PET-OMat-S (machine-learned potential) run on WSiC2 (#156) finished: volume = 11.7 Å³/atom
DFT-PBE run on copper (Cu) finished: volume = 12.0 Å³/atom; vs measured: volume = 11.50 Å³/atom (diffraction)